DFT results

Al4Cu (I4/m, No. 87) by EAM (force field) -> V/N 14.4 A^3/atom
carbon (R-3m, No. 166) by r2SCAN+rVV10 -> V/N 8.9 A^3/atom; vs experiment: C (Fd-3m): volume 5.67 Å³/atom (323 K, diffraction)
SnAgLi2 (F-43m, No. 216) by PBEsol -> V/N 17.2 A^3/atom; vs experiment: volume 17.58 Å³/atom (diffraction)
arsenic(III) selenide (C2/m, No. 12) by PET-MAD-S 1.6+D3(BJ) (machine-learned potential) -> V/N 24.3 A^3/atom; vs experiment: volume 23.13 Å³/atom (diffraction)